CuSn2ZnO4 (P4mm), at 1 GPa by r2SCAN+D3(BJ) => a-axis lattice constant 3.801 Å, c 7.662 Å, ρ 6.457 g/cm3, avg. NN distance r_NN 2.031 Å, minimum distance from O to its nearest neighbors 1.931 Å, maximum distance from O to its first-shell neighbors 2.184 Å
Zn3SSeTe (P3m1, trigonal), +1.5% biaxial strain in the (0001) plane by HSE06@PBE => calculated minimum vertical band gap 1.130 eV
Eu2HoTaO6 (P2_1/c, monoclinic) by PBE+U => volume per atom 14.3 Å³/atom
Sb2Te3 (R-3m, rhombohedral), -3% biaxial strain in the (0001) plane by PBE+D3(BJ) => calculated band-gap energy 0.00 eV; vs observed: unstrained Sb2Te3 (R-3m): band gap = 0.3 eV (300 K)
Bi2O2Se (I4/mmm, tetragonal), -1.5% uniaxial strain along [001] by PBE => calculated band-gap energy 0.35 eV
TiHf2C2N (I4mm), -3% uniaxial strain along [110] by PBEsol => a-axis lattice constant 3.126 Å, c 13.56 Å, ρ 11.11 g/cm3, avg. NN distance r_NN 2.171 Å, minimum distance from N to its nearest neighbors 2.171 Å, maximum distance from N to its first-shell neighbors 2.345 Å
InGa2N3 (Cm, monoclinic), +2% biaxial strain in the (100) plane by GFN1-xTB (tight binding) => volume per atom 14.6 Å³/atom
WO3 (Pm-3m, cubic) by PET-OMAD-S (machine-learned potential) => elastic Debye temperature θ_D 584.9 K; vs observed: WO3 (phase not stated): Debye temperature = 380 K (1 to 55 K, calorimetric, heat capacity)
Mn3FeP4O16 (Pm) by PBE+U => volume per atom 12.1 Å³/atom
Sc3SnN (Pm-3m, cubic) by PBEsol (remark: without LO-TO splitting) => maximum zone-center phonon frequency (no LO-TO splitting) 495 1/cm
forsterite (Mg2SiO4) (Pnma, orthorhombic) by r2SCAN => volume per atom 10.3 Å³/atom; vs observed: volume = 10.34 Å³/atom (296 K, diffraction)
Fe2CoNi (P2/m) by r2SCAN => DOS near E_F (about ±0.2 eV) 0.679 states/eV per atom, ⟨v_F⟩ 3.789 10⁵ m/s, DOS spin polarization near E_F -61.86 %, highest spin moment of any atom 2.799 μ_B
Pb2ZrTiO6 (Pmm2, orthorhombic), at 10 GPa by r2SCAN => volume per atom 12.9 Å³/atom
WMoO6, nanosheet, +2% biaxial strain in its plane by r2SCAN (remark: doubtful) => ionisation energy 9.27 eV
Cd5SnS5Se (P3m1, trigonal), at 0.5 GPa by r2SCAN (remark: doubtful) => orientationally averaged effective hole mass (harmonic average) 0.454 m_0
CaMgGe (F-43m, cubic) by r2SCAN => min. optical phonon freq. at Γ (imag. as negative) 207.2 1/cm